Compound & Space group & Case & experiment & Method & Remark & Result \\
\hline
SnAl$_2$ZnAs$_4$ & I$\bar{4}$2m & - & - & DD-r²SCANH & - & calculated minimum vertical band gap 1.710 eV \\
AlHI & Immm & fixed InHI cell & - & M05-2X & - & calculated minimum vertical band gap 4.365 eV \\
LaScO$_3$ (lanthanum scandate) & R3c & fixed YScO$_3$ cell & unstrained LaScO3 (Pnma): band gap = 6.0 eV (onset of optical conductivity) & r²SCAN+D3(BJ) & - & calculated minimum vertical band gap 4.913 eV \\
BiBaNa & P4/nmm & - & - & DFT-HSE06 & - & calculated minimum vertical band gap 0.993 eV \\
Ba2CaB2Se4S2 & P-1 & - & - & DFT-PBEsol & - & calculated minimum vertical band gap 1.771 eV \\
Cs2Bi2O5 & P1 & -1.5% uniaxial strain along [100] & - & HSEsol & - & calculated minimum vertical band gap 2.422 eV \\
ZnNaSeH & R$\bar{3}$m & (11$\bar{2}$0) in-plane biaxial strain of -0.75% & - & DFT-HSE06 & - & calculated minimum vertical band gap 3.300 eV \\
Sc3GaN4 & Pmmm & +1.6% biaxial strain in the (010) plane & - & DFT-HSE06 & - & calculated minimum vertical band gap 1.591 eV \\
Al$_2$YSc$_2$N$_5$ & R3m & (0001) in-plane biaxial strain of +3% & - & DFT-PBEsol & - & calculated minimum vertical band gap 1.282 eV \\
Cu2GeO3 & Cc & - & - & DFT-HSE06 & - & calculated minimum vertical band gap 1.702 eV \\
GaAl5N5Sb & R3 & - & - & r²SCANh & - & calculated minimum vertical band gap 1.933 eV \\
GaB$_2$NAs$_2$ & P3m1 & - & - & B3LYP & - & calculated minimum vertical band gap 1.303 eV \\
monoclinic BiVO$_4$ & - & - & - & GW (G0W0 from PBEsol) & - & calculated minimum vertical band gap 3.706 eV \\
CdO & Fm-3m & +1.6% biaxial strain in the (001) plane, other dimensions held & unstrained CdO (Fm-3m): smallest direct gap = 2.3 eV (approximate) & LAK & doubtful: the gap is so narrow that the bands may be crossed or inverted & calculated minimum vertical band gap 1.122 eV \\
ordered Hg$_{0.75}$Zn$_{0.25}$Te & Pm & -2.4% strain applied along the [100] axis & - & PBE0-1/3 & - & calculated minimum vertical band gap 1.629 eV \\
SnC$_2$N$_2$S$_2$ & P$\bar{1}$ & - & optical gap = 3.37 eV (powder, diffuse reflectance) & mBJ & - & calculated minimum vertical band gap 3.160 eV \\
anti-Ruddlesden-Popper Ca$_4$Sb$_2$O & - & - & - & DD-RSH-CAM & - & calculated minimum vertical band gap 1.951 eV \\
ordered In$_{0.5}$Al$_{0.5}$N & P3m1 & -1.5% strain applied along the [0001] axis & In0.5Al0.5N (alloy, wurtzite, P63mc): optical gap = 2.56 eV (film, sputtered on sapphire, degenerate n-type 10^20-10^21 cm-3, Burstein-Moss shifted) & DSH & - & calculated minimum vertical band gap 2.073 eV \\
ScLuTe$_2$BrCl & Pmm2 & (001) in-plane biaxial strain of +1.5% & - & HSE06+D3 & - & calculated minimum vertical band gap 1.887 eV; E$_{strained}$ − E$_{unstrained}$ 4.333 meV/atom; avg. in-plane stress (+ = tension) 1.347 GPa \\
In5AlP4As2 & P3m1 & on the lattice of Ga5AlP4As2 & - & DFT (LDA) & doubtful: the gap is so narrow that the bands may be crossed or inverted & calculated minimum vertical band gap 0.150 eV \\
ordered In$_{0.75}$Ga$_{0.25}$P$_{0.75}$As$_{0.25}$ & Amm2 & (001) in-plane biaxial strain of +3% & - & DFT-HSE06 & - & calculated minimum vertical band gap 0.885 eV; E$_{strained}$ − E$_{unstrained}$ 13.49 meV/atom; avg. in-plane stress (+ = tension) 2.800 GPa \\
LiLu2AuO2Te2 & P-4m2 & - & - & r²SCAN0 & - & calculated minimum vertical band gap 2.595 eV \\
PtSn$_2$HfS$_8$ & C2/m & (100) in-plane biaxial strain of +1.5% & - & DD-r²SCANH+SOC & - & calculated minimum vertical band gap 1.958 eV \\
PbHg4S4Se & R3m & on the lattice of CdHg4S4Se & - & DFT-r2SCAN & - & calculated minimum vertical band gap 0.479 eV \\
BaO (barium oxide) & P4$_2$/mnm & - & BaO (NaCl type, Fm-3m): smallest direct gap = 3.98 eV (single crystal, 2 K, direct gap at X point) & DFT-HSE06 & - & calculated minimum vertical band gap 3.072 eV \\
low-pressure magnesium boron nitride & - & +3% strain applied along the [1$\bar{1}$00] axis & - & mBEEF & - & calculated minimum vertical band gap 1.886 eV \\
ordered Ga$_{0.5}$Al$_{0.5}$As$_{0.5}$Sb$_{0.5}$ & P3m1 & - & - & HISS & - & calculated minimum vertical band gap 0.712 eV; directional harmonic mean hole mass ⟨1/m$_h$*⟩⁻¹ 0.196 m_0 \\
CdBe$_4$S$_5$ & I$\bar{4}$m2 & - & - & DFT-HSE06 & - & calculated minimum vertical band gap 3.843 eV; directional harmonic mean hole mass ⟨1/m$_h$*⟩⁻¹ 0.626 m_0 \\
LuSi$_2$NbO$_8$ & I$\bar{4}$m2 & - & - & DD-r²SCANH & - & calculated minimum vertical band gap 5.221 eV \\
Ca$_3$PBrI$_2$ & Pm & fixed Cd$_3$PBrI$_2$ cell & - & HISS+SOC & - & calculated minimum vertical band gap 3.051 eV \\
ordered Cs$_{0.5}$K$_{0.5}$AgO$_2$ & C2 & (001) in-plane biaxial strain of -1% & - & B3PW91 & - & calculated minimum vertical band gap 3.380 eV \\
Tl$_2$PdCl$_6$ & Fm$\bar{3}$m & - & - & DFT-HSE06 & - & calculated minimum vertical band gap 2.280 eV; directional harmonic mean hole mass ⟨1/m$_h$*⟩⁻¹ 1.507 m_0; polycrystalline shear modulus in the Voigt-Reuss-Hill approximation 6.62 GPa; Young's modulus E in the Hill approximation 17.13 GPa; elastic stiffness coefficient c$_{11}$ 21.46 GPa; elastic stiffness coefficient c$_{12}$ 10.15 GPa \\